Simulation summary

crystal	symmetry	case	functional	remark	ionization potential (IP) [eV]	lab value
Cu3TiO4(010)	Cm	5.9 Å film	HSE	-	6.14	-
IrFr3F6(110)	Fm-3m	6.8 Å film	HSE12s	doubtful: the cells may differ in a second way, such as a distortion that only some of them made, so their differences needn't come from the stated change	4.73	-
VNiO4(110)	C2/c	9.0 Å film	HSE	-	9.08	-
MgZn2S2Te	Imm2	(100) surface, 6.0 Å film	HISS	-	5.93	-
GaIn4P4As(010)	Imm2	8.2 Å film	HISS	-	5.78	-
Ga2NP(010)	Cm	7.0 Å film	GGA-PBEsol	-	5.02	-
CdSiN2(110)	I-42d	13.5 Å film	r²SCAN	-	5.73	-
InCdAsS(11-20)	R3m	6.3 Å film	DFT-LDA	-	5.58	-
IrKS2	-	(11-20) thin film, about 11 Å thick (on the ordered crystal's own axes), with Rb for the outermost K	optPBE-vdW	-	3.22	-
Ba3In2As4	C2/m	(110) surface, 12.5 Å film	HISS+SOC	-	4.09	-
ZrHf2S4Se2	-	free-standing 2D crystal	DFT-LDA	-	6.17	-
CsSnBi	P63mc	(11-20) surface, 9.2 Å film	r²SCAN	-	3.39	-
CdSe(100)	Pmmn	4.3 Å film	r²SCAN	-	6.17	CdSe (P63mc): ionisation energy = 6.62 eV (photoemission)
Sn2CaS3(110)	I4/mmm	8.6 Å film	HSE	-	4.11	-
ZnYPS	-	substitutional As impurity at the S site (As_S) in a sheet, 1 in 8	HSE	doubtful	6.36	-
ZnPS3	-	neutral P-site vacancy (V_P) in a sheet, 30-atom cell	r²SCAN+D3(BJ)-ATM	doubtful	5.41	-
shcherbinaite (V2O5)	-	(100) face, 8.8 Å film	r²SCAN+D3(BJ)-ATM	doubtful: the cell isn't fully relaxed	7.43	-
PbHfO3	P21/m	(010) surface, 6.9 Å film	GGA-PBEsol	-	5.56	-
In5P4Sb(010)	Cm	8.5 Å film	GGA-PBEsol	-	5.07	-
GaInP2(11-20)	R-3m	6.0 Å film	HSE	-	5.13	-
Pt2SSe2Te	P21	free-standing 2D crystal, 1 layer	HSE	doubtful	6.17	-
In2GeSTe2(11-20)	P3m1	6.2 Å film	r²SCAN	-	4.57	-
Sn4CdSe5(100)	I4/m	9.3 Å film	HSE	-	4.69	-
lisiguangite (BiPtCuS3)	-	(001) face, 6.2 Å film	r²SCAN	-	5.18	-